Calculated properties

Formula & Space group & Case & Functional & Remark & Result & experiment \\
\hline
PbTiO$_{3}$ & R3m & - & PBE & doubtful & c-axis lattice parameter 7.041 Å & - \\
BiSc2SbSe2Te4 & Pm & - & PBE & doubtful & c-axis lattice parameter 10.93 Å & - \\
WMoS$_{3}$Te & P3m1 & point defect Cl$_{\mathrm{S}}$ (site 2 of 3), site fraction 1/12 & rev-vdW-DF2 & doubtful & c-axis lattice parameter 12.72 Å & - \\
Cd5HgS3Te3 & P3m1 & I substituting for Te (site 2 of 3), 1 in 9 & PBEsol & doubtful & c-axis lattice parameter 21.43 Å & - \\
TiSn$_{3}$S$_{4}$Se$_{4}$ & R3m & - & PBEsol & doubtful & c-axis lattice parameter 17.64 Å & - \\
KHgSb & P6$_{3}$/mmc & - & PBEsol & doubtful & c-axis lattice parameter 10.07 Å & a = 4.78, c = 10.22 Å (powder diffraction) \\
BiSb$_{3}$STe$_{5}$ & R3m & point defect As$_{\mathrm{Te}}$ (site 1 of 5), site fraction 1/20 & PBE+D3(BJ) & doubtful & c-axis lattice parameter 58.57 Å & - \\
LiFeP & P4/nmm & - & PBEsol & doubtful & c-axis lattice parameter 5.867 Å & c = 6.041 Å (single crystal) \\
GaAl2F9 & Cmmm & Cl substituting for F (site 4 of 4), 1 in 18 & r2SCAN & doubtful & c-axis lattice parameter 3.656 Å & - \\
MoWSe4 & P-3m1 & Sb substituting for Se (site 2 of 4), 1 in 24 & PBE+D3(BJ) & doubtful & c-axis lattice parameter 25.53 Å & - \\
Bi$_{3}$As$_{5}$ & R3m & - & PBE & doubtful: differences from other cells or methods may come from unequal k-meshes, smearings or other settings & c-axis lattice parameter 11.22 Å & - \\
NaSb$_{3}$F$_{10}$ & P6$_{3}$ & point defect Pb$_{\mathrm{Sb}}$, site fraction 1/6 & PBE & - & c-axis lattice parameter 7.910 Å; doped-site bond distance d$_{avg}$, averaged over the 3 nearest neighbours 2.357 Å; lattice volume change on a per-atom basis -0.178 % & - \\
SnSi$_{3}$C$_{2}$Ge$_{2}$ & Pmm2 & point defect P$_{\mathrm{C}}$ (next to 4 Si), site fraction 1/8 & PBEsol & doubtful & c-axis lattice parameter 10.97 Å & - \\
In2GaTe3 & P-3m1 & Sn substituting for Ga, 1 in 4 & PBE & doubtful & c-axis lattice parameter 10.76 Å & - \\
PbSiAs2 & R3m & In substituting for Si, under -1.5% of biaxial strain in the (0001) plane (on the ordered crystal's own axes), 1 in 7 & PBE+D3(BJ) & doubtful & c-axis lattice parameter 26.12 Å & - \\
Na$_{2}$BaNBr & P4/mmm & point defect Cd$_{\mathrm{Na}}$, Cd doping level: 12.5% & PBEsol & - & c-axis lattice parameter 5.552 Å; doped-site bond distance d$_{avg}$, averaged over the 2 nearest neighbours 2.079 Å; lattice volume change on a per-atom basis 0.333 % & - \\
PbSn$_{4}$Se$_{5}$ & I4/mmm & point defect Cu$_{\mathrm{Sn}}$ (site 2 of 2), Cu doping level: 25% & PBE & - & c-axis lattice parameter 28.90 Å; doped-site bond distance d$_{avg}$, averaged over the 6 nearest neighbours 2.942 Å; lattice volume change on a per-atom basis -3.058 % & - \\
ordered W$_{0.5}$Mo$_{0.5}$O$_{3}$ & P4cc & vanadium-for-Mo substitution, site fraction 1/4 & PBEsol & - & c-axis lattice parameter 7.977 Å; doped-site bond distance d$_{avg}$, averaged over the 5 nearest neighbours 1.823 Å & - \\
Nb$_{2}$WMoS$_{8}$ & P3m1 & point defect Ta$_{\mathrm{Nb}}$ (site 1 of 2), Ta doping level: 25% & PBE+D3(BJ) & doubtful & c-axis lattice parameter 23.94 Å & - \\
RbO$_{3}$Cl & R3m & point defect Sr$_{\mathrm{Rb}}$, Sr doping level: 25% & PBE & doubtful & c-axis lattice parameter 9.728 Å; lattice volume change on a per-atom basis -4.233 % & - \\
ordered In$_{0.5}$Ga$_{0.5}$Se & Cm & - & PBE+D3(BJ) & doubtful & c-axis lattice parameter 14.19 Å & - \\
2H delafossite AuAlO$_{2}$ & - & point defect Cd$_{\mathrm{Al}}$, site fraction 1/8 & PBE & doubtful & c-axis lattice parameter 12.33 Å & - \\
SrCu$_{4}$As$_{2}$ & R$\bar{3}$m & point defect Si$_{\mathrm{As}}$, Si doping level: 12.5% & r2SCAN & doubtful: two programs disagree under PBEsol & c-axis lattice parameter 23.70 Å & - \\